Simulation summary

cubic ScCd3 (Fm-3m), at 3 GPa by r2SCAN → near-Fermi-level density of states (DOS, window half-width ≈ 0.2 eV) 0.351 states/eV per atom, average Fermi velocity 7.340 10⁵ m/s
omeiite (OsAs2) (Pnnm) by r2SCAN → softest optical mode frequency at q = 0 (negative if unstable) 138.5 1/cm
AgAl5 (Pmmn), at 1.5 GPa by WC → near-Fermi-level density of states (DOS, window half-width ≈ 0.4 eV) 0.396 states/eV per atom
monoclinic Cu2PbO2 (C2/c), -2.25% biaxial strain parallel to (001) by PBE+rVV10L → calculated energy band gap 0.62 eV; vs observed: unstrained Cu2PbO2 (C2/c): band gap = 1.7 eV (powder, optical measurement)
CoF2 (cobalt(II) fluoride), two-dimensional crystal by PBEsol → WF 5.85 eV
rhombohedral Hf2Ti2C3N (R-3m), under uniaxial strain of -3% in the [0001] direction by PBE → mean transverse strain ε_trans 0.632 %
rhombohedral Al6TeO12 (R-3) by PBEsol → C33 339.4 GPa, C44 145.9 GPa, Poisson's ratio from the Hill-averaged bulk and shear moduli 0.277, longitudinal acoustic velocity (polycrystalline average) 9.067 km/s, transverse acoustic velocity vT in polycrystalline form 5.038 km/s, Debye temperature from elastic constants 798.9 K
trigonal BaCd2Sb2 (P-3m1), fixed BaCd2As2 cell by RPBE → calculated direct band gap 0.530 eV
tetragonal Sr2NbTiO6 (P4/mmm) by MACE-MPA-0 (machine-learned potential) (remark: without LO-TO splitting) → top zone-centre optical mode 562 1/cm
rhombohedral Y2ZnO4 (R3m), -4.5% biaxial strain parallel to (11-20) by revPBE → electron band mass 0.43 m_e
hexagonal CuZnO2 (P-6m2) by r2SCAN (remark: doubtful) → largest local magnetic moment (spin contribution) 0.625 μB
rhombohedral Ga2CS (R3m), under uniaxial strain of +2% in the [0001] direction by PBE → softest optical mode frequency at q = 0 (negative if unstable) 100.4 1/cm